First-principles data

Q: What does DFT (PBEsol) give for wurtzite carborundum (B4-type starting model)?
A: The average volume per atom is 10.3 Å³ per atom.
In experiments on it, the volume is 10.34 Å³/atom (diffraction).

Q: What does r2SCAN meta-GGA give for InGaPAs (R3m) (+1.5% uniaxial strain along [0001], other dimensions held)?
A: The frequency of the lowest Γ-point optical mode (negative values denote imaginary frequencies) is 65.54 cm⁻¹.

Q: What does PW91 give for TaNbCN (P3m1)?
A: The electronic density of states near the Fermi level (within about 0.2 eV) is 0.412 states/eV per atom and the mean magnitude of the group velocity on the Fermi surface is 4.430 10⁵ m/s.

Task: estimate the DFT (PBE) result for YTl2GaSe4 (P2/m) (on the lattice of ScTl2GaSe4).
Answer: electronic density of states near the Fermi level (within about 0.2 eV) 0.095 states/eV per atom

Task: estimate the r2SCAN meta-GGA result for delafossite PtCoO2.
Answer: average volume per atom 10.3 Å³ per atom

Task: estimate the HSE06+D3(BJ)-ATM result for CdZn3S2Se2 (P3m1) (pressure: 6 GPa).
Answer: calculated band gap Eg 1.94 eV

Q: What does PET-MAD-S 1.6 (machine-learned potential) give for Ag2ClBr (Imma) ((001) in-plane biaxial strain of +3.6%, no out-of-plane cell relaxation)?
A: The energy relative to the unstrained structure is 15.39 meV/atom and the average in-plane stress (tensile positive) is 2.815 GPa.

Q: What does PW91 give for stannic oxide (P6_222)?
A: The calculated Eg (direct) is 2.064 eV.
Measurements on SnO2 (P42/mnm) find a band gap of 3.6 eV (bulk).

Q: What does DFT-LDA give for GaAlSb2 (Cm) (+1.6% biaxial strain in the (001) plane)?
A: The lattice parameter along the a axis is 16.25 Å, the unit-cell parameter b is 4.369 Å, the c-axis lattice parameter is 10.14 Å, the density is 4.901 g/cm3, the average nearest-neighbor distance ⟨dNN⟩ is 2.641 Å and the minimum first-shell distance around Sb is 2.625 Å.

Task: estimate the HSE06 hybrid DFT result for a sheet of Ti2Se3S (in-plane strain: +3%, biaxial).
Answer: ionisation energy 6.94 eV

Task: estimate the DFT (PBE) result for cubic tungstic oxide (-0.5% equibiaxial strain in (001)) (remark: doubtful).
Answer: effective mass of electrons 0.24 m₀
In experiments on unstrained WO3 (P21/c), the electron mass is 0.9 m_e (298 K, approximate value).

Q: What does PBE+D3(BJ) give for the iron niobium sulfide FeNbS4 (P-6m2) (FM ordering)?
A: The average volume per atom is 17.2 Å³ per atom.

Task: estimate the r2SCAN meta-GGA result for Cd2Zn3SeTe4 (R3m) (pressure: 1 GPa).
Answer: lattice parameter along the a axis 4.353 Å, c-axis lattice parameter 53.60 Å, density 5.722 g/cm3, average nearest-neighbor distance ⟨dNN⟩ 2.634 Å, minimum first-shell distance around Cd 2.628 Å and maximum first-shell bond length around cadmium 2.817 Å

Task: estimate the DFT (PBE) result for the W-Ta compound W7Ta (C2/m).
Answer: ΔEf -0.05 eV atom⁻¹

Q: What does SCAN give for SnSi2C3 (I-4m2) (-2.4% biaxial strain in the (001) plane)?
A: The average volume per atom is 11.7 Å³ per atom.

Task: estimate the DFT-LDA result for Si3C5 (Cm).
Answer: average volume per atom 11.1 Å³ per atom

Q: What does DFT (PBEsol) give for MgZn7S6Se2 (P3m1)?
A: The average volume per atom is 20.4 Å³ per atom.

Q: What does DFT (PBE) give for wurtzite ZnTe (P63mc)?
A: The average volume per atom is 29.4 Å³ per atom.
In experiments on ZnTe (P63mc), the volume is 27.59 Å³/atom (diffraction).

Q: What does PET-OMat-S (machine-learned potential) give for Al2GaNSb2 (P3m1)?
A: The average volume per atom is 23.5 Å³ per atom.

Task: estimate the vdW-DF-C09 result for Co3NiSi8 (Pm-3m).
Answer: average volume per atom 12.8 Å³ per atom

Q: What does r2SCAN meta-GGA give for WMo2N3 (Cmc21) (+1.5% biaxial strain in the (001) plane)?
A: The lattice parameter along the a axis is 2.887 Å, the unit-cell parameter b is 15.04 Å, the c-axis lattice parameter is 5.669 Å, the density is 11.28 g/cm3, the average nearest-neighbor distance ⟨dNN⟩ is 2.174 Å and the minimum first-shell distance around Mo is 2.182 Å.

Q: What does DFT (PBE) give for manganese monosulfide (Cmc2_1)?
A: The calculated band gap Eg is 1.46 eV.

Task: estimate the HSE06 hybrid DFT result for the zirconium platinum sulfide ZrPtS4 (P2/m) (+1.6% equibiaxial strain in (100)).
Answer: calculated band gap Eg 1.19 eV

Task: estimate the SCAN result for elemental iron (Fm-3m) (remark: doubtful).
Answer: highest spin moment of any atom 2.807 μB
When Fe (γ, Fm-3m) is measured, the ordered moment is 0.7 μB (for Fe, neutron diffraction).

Q: What does DFT-LDA give for YInN2 (P4/mmm) (remark: doubtful)?
A: The electronic density of states near the Fermi level (within about 0.2 eV) is 0.030 states/eV per atom.

Q: What does HSE06@PBE give for HfSnSi2O8 (Pm)?
A: The calculated band gap Eg is 4.28 eV.

Q: What does DFT (PBE) give for diruthenium phosphide (Pnma) (-1% equibiaxial strain in (001))?
A: The calculated band gap Eg is 0.00 eV.

Q: What does DFT (PBEsol) give for Ag2PbGeSe4 (I-4)?
A: The density is 6.035 g/cm3, the average nearest-neighbor distance ⟨dNN⟩ is 2.519 Å, the lattice parameter along the a axis is 5.979 Å, the c-axis lattice parameter is 12.49 Å and the ⟨d⟩ from the Ag site to its 4 NNs is 2.627 Å.

Task: estimate the PET-MAD-S 1.6 (machine-learned potential) result for WC-type niobium mononitride ((0001) in-plane biaxial strain of +1%, no out-of-plane cell relaxation).
Answer: frequency of the lowest Γ-point optical mode (negative values denote imaginary frequencies) 487.1 cm⁻¹

Q: What does PBE+D4 give for Ga4N3P (Imm2)?
A: The average volume per atom is 13.6 Å³ per atom.

Task: estimate the r2SCAN meta-GGA result for the indium aluminum oxide InAlO3 (Imma).
Answer: effective mass of electrons 0.31 m₀

Q: What does revPBE give for CsPbI2Br (Pmmm) (started as P21/m) (remark: doubtful: it includes the strain energy of another functional's geometry)?
A: The total energy with respect to the Pmmm structure is -0.11 meV/atom.